PbCrO4 (P21/c) was studied in DFT-PBE, where its theoretical band gap equals 1.93 eV. As measured, it has a band gap of 2.3 eV (monazite, monoclinic P21/n, optical absorption). Bi3O4Cl (C2/c) (on the r2SCAN structure) was studied in HSE06 with spin-orbit coupling, where its theoretical band gap equals 3.36 eV. As measured, Bi3O4Cl (C2/c) has an optical gap of 2.79 eV (powder, indirect). Within DFT-HSE06, RbBa2P5O15 (#7) (with r2SCAN cell and atomic positions) is found to have a theoretical band gap of 7.14 eV. CaZn2P2 (#164) was studied in revTPSS, where its theoretical band gap equals 0.82 eV.